Crystal & Space group & System & Functional & Remark & Result & lab value \\
\hline
shandite Rh3Sn2S2 & R-3m & - & DFT (r2SCAN) & - & lattice constant a 5.693 Å; lattice constant c 13.32 Å & a = 5.612 Å (293 K, X-ray diffraction) \\
BiSbTe$_3$ & P2/m & free-standing 2D crystal, thickness 1 layer & HSE06@PBE & - & computed smallest direct gap 1.394 eV & - \\
W$_3$MoGeSi$_7$ & I4mm & neutral V$_{Si}$ (next to 1 Ge, 4 Si and 5 W), 24 atoms per supercell & DFT-PBEsol & - & density of states within about 0.4 eV of the Fermi level 0.330 states/eV per atom & - \\
AlAs (aluminum arsenide) & Pa$\bar{3}$ & neutral V$_{As}$, 32 atoms per supercell & DFT-PBE & doubtful & net spin moment of the cell 0.999 μB & - \\
Pb$_2$TeSe & P4/mmm & - & GFN1-xTB (tight binding) & - & volume 28 Å³ per atom & - \\
(100) Ti$_2$GeSi$_3$ surface & C2 & d$_{slab}$ = 6.3 Å & DFT-PBE & - & work function 4.0 eV & - \\
WSSe & - & Cl$_{S}$ in a sheet, 1 in every 12 substituted & PW91 & doubtful & work function 4.1 eV & - \\
Li$_3$NbS$_4$ & P$\bar{4}$3m & - & HSE06@PBE & - & computed widest gap near the Fermi level 4.061 eV; computed gap between filled and empty levels 4.061 eV & - \\
(100) NaAlSi surface & P4/nmm & d$_{slab}$ = 4.1 Å & DFT-PBEsol & - & computed smallest direct gap 0.388 eV & - \\
WMoTe4 & Pmmn & sheet, 1 layer & r2SCAN+rVV10 & - & computed smallest direct gap 1.099 eV & - \\
Si$_6$GeC$_5$ & Pm & - & DFT (r2SCAN) & - & density of states within about 0.4 eV of the Fermi level 0.075 states/eV per atom & - \\
ScInAl$_2$O$_6$ & R3 & neutral F$_{i}$, 40 atoms per supercell & DFT-PBEsol & - & largest shift of a host atom 1.131 Å & - \\
NbMo & Cmmm & (100) surface, 9.7 Å film & DFT-PBEsol & - & work function 3.6 eV & - \\
(111) L12 Ni$_3$Fe surface & - & d$_{slab}$ = 4.1 Å & DFT-PBE & doubtful & density of states within about 0.2 eV of the Fermi level 1.245 states/eV per atom & - \\
PbSnSSe & R3m & In$_{Sn}$, 1 in every 7 substituted & BLYP & - & computed gap between filled and empty levels 0.000 eV & - \\
(11$\bar{2}$0) CoPdNi surface & P3m1 & d$_{slab}$ = 6.6 Å & DFT-PBE & - & mean distance to the nearest neighbour 2.429 Å; distance between the film's outermost nuclei 5.510 Å; shortest distance between two atoms 2.342 Å & - \\
alpha-GeTe & R3m & (11-20) surface, 6.2 Å film & DFT-PBEsol & - & electron affinity 4.4 eV & GeTe (R3m): electron affinity = 4.2 eV (2e+20 carriers per cm³, from Al-Al2O3-GeTe junction, tunnelling) \\
ThOSe (thorium oxyselenide) & P4/nmm & (100)-oriented surface, d$_{slab}$ = 8.0 Å & DFT (r2SCAN) & - & surface energy 1.1 J/m² & - \\
SrAl$_2$Si$_2$ & P$\bar{3}$m1 & - & DFT-PBEsol & - & lattice constant a 4.180 Å; lattice constant c 7.338 Å; density 2.958 g/cm³; mean distance to the nearest neighbour 2.646 Å; shortest distance between two atoms 2.522 Å & a = 4.183, c = 7.41 Å (single crystal, 90 K, single-crystal diffraction) \\
Ni$_3$RuAl$_4$ & Im$\bar{3}$m & - & PET-OMat-S (machine-learned potential) & - & volume 12 Å³ per atom & - \\
PtPdGeSi & Pmc2$_1$ & - & DFT-PBEsol & - & density of states within about 0.4 eV of the Fermi level 0.281 states/eV per atom & - \\
(110) zinc-blende ZnTe surface & - & d$_{slab}$ = 13.0 Å & DFT-PBEsol & - & surface energy 0.3 J/m² & surface energy = 0.56 J/m² ((110) face, fracture energy, fracture experiments) \\
Y$_2$O$_2$Te (yttrium oxytelluride) & I4/mmm & (100)-oriented surface, d$_{slab}$ = 7.8 Å & hybrid DFT (HSE06) & - & computed smallest direct gap 1.387 eV & - \\
W$_5$Mo$_2$ & C2/m & - & EAM (force field) & - & shear modulus (Hill average) 147.9 GPa; Young's modulus (Hill average) 380.0 GPa; Poisson's ratio (Hill average) 0.285; longitudinal speed of sound in a polycrystal 5.441 km/s; transverse speed of sound in a polycrystal 2.985 km/s; elastic Debye temperature 394.2 K & - \\